Y5Si3 (P63/mcm), (0001) surface | r2SCAN | work function 2.35 eV; vs lab value: Y5Si3 (P63/mcm): work function 3.5 eV
Ho2GeBr2 (R-3m) | HSE06+D3 | formation energy -1.64 eV/atom